crystal  symmetry  case  functional  remark  result  measured
CsLuTeSe  R3m  -  HSEsol  -  calculated minimum direct band gap 2.409 eV  -
Cu2MgSiSeTe3  No. 8  -  PBEsol  -  atomic volume 25.7 Å3/atom  -
Cu2Hg2In2TeS5  No. 1  -  HISS+SOC  -  atomic volume 23.8 Å3/atom  -
BaTa2O6  No. 123  -  HSE06  -  calculated minimum direct band gap 3.947 eV  BaTa2O6 (tetragonal, P4/mbm): band gap = 3.8 eV
In3GaBNP4  No. 8  -  LDA  -  D(E) averaged from about 0.4 eV below to about 0.4 eV above EF 0.049 states/eV per atom  -
AuSbAs2  No. 122  -  MACE-MPA-0 (machine-learned potential)  -  VRH shear modulus G 8.89 GPa; E_Hill 25.31 GPa; stiffness matrix element C11 61.71 GPa; stiffness matrix element C12 51.82 GPa; stiffness matrix element C13 51.42 GPa; stiffness matrix element C33 66.37 GPa  -
SrCoS2O8  No. 12  -  PBEsol  -  formation energy per atom -1.75 eV/atom  -
Gd2Ni2Sn  No. 71  -  PBEsol  -  atomic volume 19.5 Å3/atom  -
La3CoSb  No. 221  -  HSE06  -  D(E) averaged from about 0.2 eV below to about 0.2 eV above EF 0.631 states/eV per atom  -
InNiSb  No. 216  -  LDA  -  stiffness matrix element C44 31.23 GPa; Poisson's ratio (Voigt–Reuss–Hill average) 0.343; longitudinal wave velocity of the polycrystalline aggregate 4.264 km s⁻¹; transverse acoustic velocity vT in polycrystalline form 2.087 km s⁻¹; Debye temperature (elastic) 260.2 K  -
Fe2Co4AlGaC2  No. 139  -  LDA  -  D(E) averaged from about 0.4 eV below to about 0.4 eV above EF 1.026 states/eV per atom; spin polarization near EF -15.61 %; maximum spin magnetic moment on a single atom 0.319 μB  -
MnHfBr6  No. 148  -  r²SCAN  -  magnetization M 0.00 μB/atom  -
B6AsN5  P31m  -  PET-OMAD-S (machine-learned potential)  -  direction-averaged lattice contribution to the thermal conductivity at 300 K 88.73 W/mK; κL perpendicular to c at 300 K 85.15 W/mK; c-axis component of the lattice thermal conductivity tensor at 300 K 95.89 W/mK; average κL at 300 K (isotopically pure) 97.11 W/mK  -
SbSeCl  No. 12  -  r2SCAN+D3(BJ)  -  lattice constant a 6.917 Å; lattice parameter b 3.995 Å; unit cell dimension c 12.45 Å; D_calc 4.640 g/cm^3; ⟨dNN⟩ 2.803 Å; average distance from Cl to its 3 nearest neighbors 2.855 Å  -
Ag3VSSe3  No. 160  -  HSE06  -  atomic volume 29.7 Å3/atom  -
LaPd2SbAs  No. 63  -  HISS  -  atomic volume 21.0 Å3/atom  -
LiPt2Au9  No. 164  -  TM  -  formation energy per atom -0.08 eV/atom  -
Pt3Au2  No. 166  -  BEEF-vdW  -  atomic volume 16.9 Å3/atom  -
NaIrSe2  No. 164  -  GAM  -  wavenumber of the lowest-lying optical phonon at the Brillouin zone centre (negative if imaginary) 103.7 cm^-1  -
HfSeH2  No. 160  using the HfSH2 cell parameters  HSE06  -  calculated Eg 1.03 eV  -
YPtSb  No. 216  -2.25% uniaxial strain parallel to [111]  PBEsol on HSE06 bands + spin-orbit coupling  -  directionally averaged electron mobility at 300 K 364.0 cm²/Vs; electron mobility along the stress direction at 300 K 291.0 cm²/Vs; average electron mobility perpendicular to the stress at 300 K 400.5 cm²/Vs; hole mobility at 300 K averaged over x, y and z 3568 cm²/Vs; longitudinal hole mobility μh (along the stress, T = 300 K) 5769 cm²/Vs; mean hole mobility transverse to the applied stress at 300 K 2468 cm²/Vs  unstrained YPtSb (F-43m): hole mobility = 300 cm²/(V s) (350 K, Hall mobility, Hall effect)
Au2SbCuIn2  No. 115  -  r2SCAN-L  -  atomic volume 23.0 Å3/atom  -
BaCdCu2Zn  No. 22  -  HSE06  -  calculated Eg 0.00 eV  -
NiSn  No. 59  -  PBEsol  -  atomic volume 16.3 Å3/atom  NiSn (P63/mmc): volume = 18.18 Å³/atom (diffraction)
TlAlPAs  No. 160  -  r²SCAN  -  hole eff. mass (directional harmonic avg.) 0.112 mₑ; VRH shear modulus G 34.84 GPa; E_Hill 88.67 GPa; stiffness matrix element C11 119.5 GPa; stiffness matrix element C12 42.23 GPa  -
V2S3  No. 167  -  HSE06  -  atomic volume 15.0 Å3/atom  -
Lu4N2Te2Se  No. 12  -  r²SCAN  -  effective mass of electrons 0.51 mₑ  -
Sr2CuGa  No. 160  -  r2SCAN+SOC  -  formation energy per atom -0.28 eV/atom  -
InGa2AlAs4  No. 156  -  PET-MAD-S 1.6 (machine-learned potential)  without LO-TO splitting  highest-frequency Γ mode without LO–TO splitting 369 cm^-1  -
EuLaZn3In  No. 156  -  HSE03  -  bulk modulus 40 GPa  -
AgCu2PS4  No. 31  +2.4% uniaxial strain parallel to [010]  BEEF-vdW  -  strain energy per atom 2.085 meV atom⁻¹; uniaxial stress (tension positive) 1.489 GPa  -
V4W  R-3m  at 12 GPa  HSE06  -  wavenumber of the lowest-lying optical phonon at the Brillouin zone centre (negative if imaginary) 185.1 cm^-1  -